CHGNet 0.3.0 (machine-learned potential) predicts that Fe7Ge4 [P-6m2] (+1% biaxial strain in the (11-20) plane) has a volume of 12.9 Å³ per atom.
PBE+D3 gives rubidium auride (RbAu) [Pm-3m, no. 221] a volume of 33.6 Å³ per atom. Experimentally, it has a volume of 34.64 Å³/atom (diffraction).
GGA-PBEsol gives RuHfSr<sub>2</sub>O<sub>6</sub> [P4/mmm, no. 123] (remark: not the ground state) a volume of 12.9 Å³ per atom.
CHGNet 0.3.0+D3(BJ) (machine-learned potential) predicts that rock-salt AgCl [Fm-3m] has a volume of 20.9 Å³ per atom. In experiments on AgCl (Fm-3m), the volume is 21.33 Å³/atom (diffraction).
PET-OMAD-S+D3(BJ) (machine-learned potential) gives Sn2S3Se [P3m1] a volume of 21.7 Å³ per atom.
AM05 predicts that SnPbSe<sub>2</sub> [R-3m, no. 166] has a volume of 27.5 Å³ per atom.
r²SCAN gives VHf<sub>3</sub>Si<sub>8</sub> [C222, no. 21] a volume of 15.1 Å³ per atom.
GGA-PBE gives GeSc2S2Te2 [Imm2] a volume of 27.6 Å³ per atom.
SevenNet-0 (machine-learned potential) gives Cu2SSe [P3m1] (-1.5% biaxial strain in the (0001) plane) a volume of 18.1 Å³ per atom.
GGA-PBE gives Hf4PtCd [C2/m] a volume of 20.7 Å³ per atom.
r²SCAN gives ordered Ge<sub>0.25</sub>Si<sub>0.75</sub>O<sub>2</sub> [Immm, no. 71] (-1.5% equibiaxial strain in (010)) a volume of 8.0 Å³ per atom.
DFT-LDA predicts that AlB<sub>2</sub>N<sub>2</sub>P [Cm, no. 8] (ε_[001] = -1.5%, uniaxial) has a volume of 11.8 Å³ per atom.
GGA-PBE predicts that ordered Hf<sub>0.4</sub>Ti<sub>0.6</sub>N [R-3m, no. 166] has a volume of 10.5 Å³ per atom.
GGA-PBEsol gives AlBe<sub>3</sub> [P-6m2, no. 187] a volume of 10.8 Å³ per atom.
PET-OMat-S (machine-learned potential) predicts that Ag [Im-3m] has a volume of 17.9 Å³ per atom. When Ag (Fm-3m) is measured, the volume is 17.05 Å³/atom (293 K, diffraction).
GGA-PBEsol gives BAl<sub>3</sub>Sb<sub>4</sub> [Pmm2, no. 25] (under an applied pressure of 4.5 GPa) a volume of 22.0 Å³ per atom.
GGA-PBE gives GaCaLiAs<sub>2</sub> [P3m1, no. 156] (-3.6% equibiaxial strain in (0001)) a volume of 20.8 Å³ per atom.
DFT-LDA predicts that AsSbSTe<sub>2</sub> [R3m, no. 160] has a volume of 26.4 Å³ per atom.
r²SCAN predicts that cubic PTO [Pm-3m, no. 221] has a volume of 12.2 Å³ per atom. In the lab, PbTiO3 (P4mm) shows a volume of 12.62 Å³/atom (298 K, diffraction).
SevenNet-l3i5 (machine-learned potential) gives scandium aluminate (ScAlO<sub>3</sub>) [Cm, no. 8] a volume of 11.0 Å³ per atom. Experimentally, ScAlO3 (Pnma) has a volume of 9.30 Å³/atom (diffraction).
GGA-PBE gives BiGaMn<sub>6</sub> [P-6m2, no. 187] a volume of 13.6 Å³ per atom.
GGA-PBEsol gives theta-CuGa2 [P4/mmm] (-2.25% biaxial strain in the (001) plane) a volume of 14.6 Å³ per atom. Experiment gives unstrained CuGa2 (P4/mmm) a volume of 15.59 Å³/atom (diffraction).
PET-OMat-S (machine-learned potential) gives Pt4Co2Ge3 [Amm2] a volume of 14.6 Å³ per atom.
rSCAN gives Sn<sub>4</sub>Pt [Ccce, no. 68] (+1.5% equibiaxial strain in (001)) a volume of 24.5 Å³ per atom. In the lab, unstrained Sn4Pt (Ccce) shows a volume of 23.39 Å³/atom (diffraction).
PET-OMat-S (machine-learned potential) gives Chevrel-phase Mo6InSe8 [R-3] a volume of 21.4 Å³ per atom.
r²SCAN predicts that ordered Ta<sub>0.5</sub>Nb<sub>0.5</sub>O<sub>2</sub> [P2<sub>1</sub>/c, no. 14] (ε_[100] = +1.5%, uniaxial) has a volume of 11.8 Å³ per atom.
GGA-PBEsol predicts that Y2CoO4 [I4/mmm] (at 4 GPa) has a volume of 11.6 Å³ per atom.
GGA-PBEsol gives NbTiSiGe [Pmmm, no. 47] (ε_[001] = +2%, uniaxial) a volume of 15.5 Å³ per atom.
GGA-PBE gives cubic BaCaO6Ti2 [No. 225] a volume of 12.4 Å³ per atom.
rev-vdW-DF2 gives Pt<sub>2</sub>SnTe<sub>6</sub> [P-3m1, no. 164] a volume of 26.9 Å³ per atom.
PW91 predicts that AlN [Fm-3m] has a volume of 8.4 Å³ per atom. When AlN (P63mc) is measured, the volume is 10.43 Å³/atom (diffraction).
GGA-PBEsol predicts that BiKO<sub>2</sub> [R-3m, no. 166] has a volume of 17.2 Å³ per atom. As measured, BiKO2 (C2/c) has a volume of 18.92 Å³/atom (diffraction).